Calculated properties

monoclinic Ta<sub>2</sub>Nb<sub>4</sub>AsP<sub>5</sub> [Cm], -1% uniaxial strain along [010] / r²SCAN / volume: 16.1 Å³/atom
trigonal In<sub>3</sub>PAsSb [P3m1] / MACE-MPA-0 (machine-learned potential) / volume: 30.7 Å³/atom
spinel CdCr<sub>2</sub>S<sub>4</sub> [Fd-3m], spins alternating (001) planes / PBEsol / volume: 18.6 Å³/atom; vs experiment: CdCr2S4 (Fd-3m): volume 19.05 Å³/atom (diffraction)
rhombohedral Nb<sub>3</sub>WMo<sub>3</sub> [R3m], +2% biaxial strain in the (0001) plane / r²SCAN / volume: 17.5 Å³/atom
Co2HfSi2 [I4/mmm], -1.5% biaxial strain in the (001) plane / PBE / volume: 13.2 Å³/atom
orthorhombic Cs<sub>2</sub>MnAs<sub>2</sub> [Cmcm] / PBE / volume: 35.2 Å³/atom
perovskite-type LaRh<sub>3</sub>B, +2.25% uniaxial strain along [001] / revPBE / volume: 16.2 Å³/atom; vs experiment: unstrained LaRh3B (Pm-3m): volume 15.42 Å³/atom (diffraction)
FeSi-type CoSi / PBE / volume: 10.9 Å³/atom
hexagonal CoCu [P-6m2], +1.6% uniaxial strain along [11-20] / PBEsol / volume: 10.9 Å³/atom
cubic Gd<sub>3</sub>AlB [Pm-3m] / PET-OMat-S (machine-learned potential) / volume: 25.6 Å³/atom
211 MAX phase Nb<sub>2</sub>AlC, -1.5% biaxial strain in the (0001) plane / PET-OMat-S (machine-learned potential) / volume: 14.6 Å³/atom
PtNi3Si4 [Pm], +2.4% biaxial strain in the (010) plane / GFN1-xTB (tight binding) (remark: doubtful: it relaxed to a cell whose proportions differ from the given one's by over 8%) / volume: 14.7 Å³/atom
cubic perovskite YAlO<sub>3</sub> [Pm-3m] / LDA / volume: 9.6 Å³/atom; vs experiment: YAlO3 (P63/mmc): volume 12.34 Å³/atom (diffraction)
tetragonal LaYAl<sub>2</sub>O<sub>6</sub> [P4/mmm], at 5 GPa / MACE-MPA-0+D3(BJ) (machine-learned potential) / volume: 10.2 Å³/atom
monoclinic HfCu<sub>3</sub>O<sub>4</sub> [P2/m], at 1.5 GPa / r²SCAN / volume: 12.3 Å³/atom
tetragonal TaVO<sub>5</sub> [I4mm] / PET-MAD-S 1.6 (machine-learned potential) / volume: 16.9 Å³/atom; vs experiment: TaVO5 (Pnma): volume 16.19 Å³/atom (diffraction)
B4N3As [Pmm2], -0.5% biaxial strain in the (100) plane / PBEsol / volume: 7.5 Å³/atom
Ag4In2SnSb [Pmm2], at 3 GPa / PBE / volume: 21.6 Å³/atom
trigonal ordered Ge<sub>1.5</sub>Si<sub>0.5</sub>C [P3m1], at 1 GPa / GFN1-xTB (tight binding) / volume: 16.1 Å³/atom
WReTe4 [P-6m2], at 3 GPa / LDA / volume: 22.4 Å³/atom
rhombohedral NaBiTi<sub>2</sub>O<sub>6</sub> [R3], +1.6% uniaxial strain along [0001] / r²SCAN / volume: 11.9 Å³/atom
tetragonal Gd<sub>2</sub>O<sub>2</sub>Te [I4/mmm] / PBE / volume: 20.1 Å³/atom; vs experiment: volume 19.67 Å³/atom (diffraction)
Ag [Im-3m] / PBEsol / volume: 17.0 Å³/atom; vs experiment: Ag (Fm-3m): volume 17.05 Å³/atom (293 K, diffraction)
cubic Pd<sub>3</sub>In [Pm-3m] / PBEsol / volume: 15.6 Å³/atom
rock salt TiN / PBE / volume: 9.6 Å³/atom; vs experiment: volume 9.49 Å³/atom (diffraction)
trigonal WMoSe<sub>2</sub>Te<sub>2</sub> [P3m1] / rev-vdW-DF2 / volume: 22.9 Å³/atom
wurtzite Si<sub>0.5</sub>Ge<sub>0.5</sub> [P6<sub>3</sub>mc], +1.2% biaxial strain in the (11-20) plane / PET-OMAD-S (machine-learned potential) / volume: 21.6 Å³/atom
rhombohedral IrCo [R-3m] / PET-OMat-S (machine-learned potential) (remark: not the ground state) / volume: 12.9 Å³/atom
B2 MgAg / PBEsol+D3(BJ) / volume: 16.7 Å³/atom; vs experiment: volume 16.85 Å³/atom (diffraction)
alpha-Sr<sub>2</sub>CrO<sub>4</sub> / PBE / volume: 13.2 Å³/atom; vs experiment: Sr2CrO4 (Pna21): volume 14.80 Å³/atom (diffraction)
trigonal YMoSe<sub>3</sub> [P3m1], +3.6% biaxial strain in the (0001) plane / PBE+D3(BJ) / volume: 26.6 Å³/atom
monoclinic CoPtGeSi [Pm], +0.75% biaxial strain in the (001) plane / PET-OMat-S (machine-learned potential) / volume: 14.5 Å³/atom